ZrRh3B (Pm-3m); r2SCAN meta-GGA; volume: 14 Å³/atom
BaCuSiTe₃ (Pc); r2SCAN+rVV10; volume: 31 Å³/atom
Cu11V6O26 (P-1); r2SCAN+U; volume: 11 Å³/atom; vs observed: volume 11.49 Å³/atom (diffraction)
CsSn₂Bi₂ (I4/mmm); r2SCAN+rVV10; volume: 39 Å³/atom
Tl₂Ti₄O₉ (C2/m); r2SCAN meta-GGA; volume: 14 Å³/atom; vs observed: volume 13.78 Å³/atom (diffraction)
ZrSnSe₄ (P3̄m1); rev-vdW-DF2; volume: 26 Å³/atom
thortveitite-type Cd₂As₂O₇; r2SCAN meta-GGA; volume: 14 Å³/atom; vs observed: volume 13.55 Å³/atom (293 K, diffraction)
KCdCl₃ (Pnma), no spin; r2SCAN+rVV10; volume: 28 Å³/atom